Simulation summary

According to PBEsol, In2AlGaN4 (Cm) (+0.5% biaxial strain in the (100) plane) has a harmonic mean of the directional hole effective masses of 0.275 m₀, a strain energy per atom of 0.598 meV/atom and an average in-plane normal stress (+ tensile, − compressive) of 1.585 GPa.
According to r²SCAN+rVV10, WMoS2Te2 (P-6m2) ((10-10) biaxial strain, ε = +1.6%) has a strain energy per atom of 3.575 meV/atom and an average in-plane normal stress (+ tensile, − compressive) of 1.666 GPa.
According to PBE, MoWO5 (I4mm) has a formation energy from the elements of -1.87 eV atom⁻¹.
At the HSE03 level, YSc2InN4 (I-4m2) shows a calculated minimum vertical band gap of 1.631 eV.
At the PBE level, γ-tellurium dioxide (P2_12_12_1) ((001) biaxial strain, ε = -1.5%) shows a volume per atom of 16.5 A^3/atom. Measurements on unstrained TeO2 (P212121) find a volume of 15.23 Å³/atom (diffraction).
At the GFN1-xTB (tight binding) level, Ti8CN7 (Cmmm) shows a lowest optical phonon frequency at Γ (imaginary shown as negative) of 117.0 cm^-1.
At the PET-MAD-S 1.6 (machine-learned potential) level, Sn3Ge3N8 (Pm) ((001) in-plane biaxial strain of +3%, no out-of-plane cell relaxation) shows a strain energy per atom of 21.85 meV/atom and an average in-plane normal stress (+ tensile, − compressive) of 7.959 GPa.
According to PBE+U, BaTi3O6 (P4/mmm) has a total magnetic moment per atom of 0.20 Bohr magnetons per atom.